First-principles data

According to PBE, the (1 0 0) Al2GaAs3 surface (#119) (10.0 Å film) has an ionization potential of 5.18 eV. According to r²SCAN, a sheet of InS (P63/mmc) (3 layers) has an ionization potential of 6.24 eV. According to LDA, the (110) surface of InN (F-43m) (8.9 Å film) has an ionization potential of 5.55 eV. At the r2SCAN+D4 level, the (10-10) surface of wurtzite HgS (P63mc) (10.8 Å film) shows an ionization potential of 5.75 eV. Experiment gives HgS (phase not stated) an ionisation energy of 5.9 eV (photoelectric threshold). According to PBEsol, the (10-10) wurtzite ZnO surface (5.6 Å film) has an ionization potential of 5.89 eV. Experimentally, it has an ionisation energy of 8 eV ((10-10) face). According to PBE, a freestanding sheet of SnO has an ionization potential of 5.35 eV. According to revPBE, the (11-20) w-BN surface (12.7 Å film) has an ionization potential of 6.56 eV. At the HSE06@PBE level, the (11-20) surface of NaYS2 (R-3m) (3.9 Å film) shows an ionization potential of 6.30 eV. At the WC level, the (0 0 1) HfZrO4 surface (#4) (10.4 Å film) shows an ionization potential of 4.31 eV. According to HSE06@PBE, the (11-20) CdPbSSe surface (#160) (6.1 Å film) has an ionization potential of 5.62 eV. At the PBEsol level, the (0 0 1) SnOS surface (#198) (11.5 Å film) shows an ionization potential of 6.23 eV. According to PBEsol, the (1 0 0) Al5P4As surface (#44) (5.8 Å film) has an ionization potential of 5.52 eV. At the AM05 level, the (11-20) InGaAsSb surface (#156) (4.3 Å film) shows an ionization potential of 5.06 eV. At the PBE level, the (0 1 0) MgV2O6 surface (#12) (3.5 Å film) shows an ionization potential of 7.35 eV. At the PBE level, the (11-20) 2H-Ge surface (4.1 Å film, hydrogen-capped) shows an ionization potential of 5.38 eV. According to PBE, a (100) surface slab of BaHCl (about 9 Å thick) has an ionization potential of 4.81 eV. According to PBE+D3(BJ), a freestanding sheet of MoWS4 (#8) (1 layer) has an ionization potential of 5.78 eV. At the LDA level, the (11-20) Cd2HgSeTe2 surface (#156) (6.8 Å film) shows an ionization potential of 5.46 eV. According to LDA, the (1 0 0) Ge4Si surface (#12) (11.4 Å film, hydrogen-capped) has an ionization potential of 4.67 eV. According to PBEsol, the (1 1 0) chalcopyrite CuAlTe2 surface (6.4 Å film) has an ionization potential of 5.12 eV. At the HSE06@PBE level, the (100) surface of rutile GeO2 (P42/mnm) (6.6 Å film) shows an ionization potential of 9.81 eV. According to PBEsol, the (0 1 0) MgZnO2 surface (#26) (16.8 Å film) has an ionization potential of 5.17 eV. At the PBEsol level, a (0 0 1) slab of galena (PbS) (#225) (8.9 Å film) shows an ionization potential of 4.42 eV. Measurements on PbS (Fm-3m) find an ionisation energy of 5 eV (photoemission threshold). At the HSE06 level, the (0 1 0) Ge2BiSbTe5 surface (#8) (12.3 Å film) (remark: doubtful: the step to a band edge, which was taken from another method's bands, may not hold here) shows an ionization potential of 5.05 eV.